formula  space group  system  method  calculated E_g [eV]  measured
HgO  P3221  +0.75% biaxial strain in the (10-10) plane  HSE06+D3  2.71  unstrained HgO (Pnma): band gap = 2.2 eV (at an unstated temperature)